[r2SCAN] Ba-I, -2.4% [111] uniaxial strain: basal-plane resistivity due to electron-phonon scattering at 300 K = 24.04 μΩ-cm, phonon-limited resistivity along the c axis at 300 K = 26.26 μΩ-cm, λ = 0.224, electron mean free path at 300 K = 13.44 nm [measured: unstrained Ba (Im-3m): resistivity 34 μΩ cm (298 K)]
[PET-OMAD-S+D3(BJ) (machine-learned potential)] Be2 C1 in Fm-3m, -0.8% [111] uniaxial strain: V/N = 6.5 A^3/atom [measured: unstrained Be2 C1 (Fm-3m): volume 6.77 Å³/atom (diffraction)]
[r2SCAN] L12 Pt3Sn, (001) biaxial strain, ε = +2%: V/N = 16.5 A^3/atom [measured: unstrained Pt3Sn (Pm-3m): volume 16.00 Å³/atom (diffraction)]
[PBEsol] C2 Hf1 Mo1 W1 in R3m, cell parameters taken from TiWMoC2: DOS near E_F (about ±0.2 eV) = 0.618 states/eV per atom, ħω_p (directional average) = 4.711 eV, free-carrier plasma energy in the ab plane = 4.319 eV, Drude plasma frequency for light polarized along c = 5.411 eV, ρ_0λ averaged over transport directions = 8.986 10⁻¹⁶ Ω m², basal-plane ρλ = 10.18 10⁻¹⁶ Ω m²
[GW (G0W0@PBE)] rock-salt BaS, (110) biaxial strain, ε = -2.4%: calculated E_g^dir = 3.362 eV [measured: unstrained BaS (NaCl type, Fm-3m): smallest direct gap 3.94 eV (single crystal, 2 K, direct gap at X point)]
[PBE] Ga1 H1 Si1 Sr1 in P3m1, biaxially strained by +3.6% in the (0001) plane, cell otherwise fixed: calculated band-gap energy = 0.27 eV
[PET-MAD-S 1.6 (machine-learned potential)] antifluorite Li2O: lattice thermal conductivity at 300 K, averaged over x, y and z = 27.06 W/(m K), average lattice thermal conductivity of the isotopically pure crystal at 300 K = 28.46 W/(m K)
[PBEsol] Cu2 Se2 Sr1 in I4/mmm: calculated E_g^dir = 0.822 eV
[PBEsol] wurtzite ZnO in P63mc, at 8 GPa: V/N = 11.2 A^3/atom [measured: ZnO (P63mc) at ambient pressure: volume 11.80 Å³/atom (diffraction)]
[PET-OMAD-S (machine-learned potential)] ZrPtGe in F-43m: Voigt–Reuss–Hill shear modulus = 58.60 GPa, polycrystalline Young's modulus (Hill) = 155.4 GPa, C11 = 206.5 GPa, C12 = 119.5 GPa, C44 = 71.54 GPa, Voigt-Reuss-Hill Poisson ratio ν_VRH = 0.326
[PET-OMAD-S (machine-learned potential)] B1 In1 P2 in P3m1, cell parameters taken from GaBP2: softest optical mode frequency at q = 0 (negative if unstable) = 17.04 1/cm
[r2SCAN] Ti2AlN MAX phase, at 15 gigapascals: electron-phonon resistivity at 300 K = 14.3 μΩ-cm [measured: Ti2AlN (MAX phase, P63/mmc) at ambient pressure: resistivity 25 μΩ cm (300 K, residual resistivity ratio 8.5)]
[LDA] B2 N1 P1 in P-4m2: V/N = 8.4 A^3/atom
[SevenNet-l3i5 (machine-learned potential)] KN3 in R-3m: V/N = 21.4 A^3/atom [measured: KN3 (I4/mcm): volume 16.62 Å³/atom (diffraction)]
[PBE] antifluorite Rb2Te: calculated band-gap energy = 1.89 eV [measured: Rb2Te (phase not stated): band gap 3.3 eV]
[PBEsol] TiMoN in I41md: V/N = 11.8 A^3/atom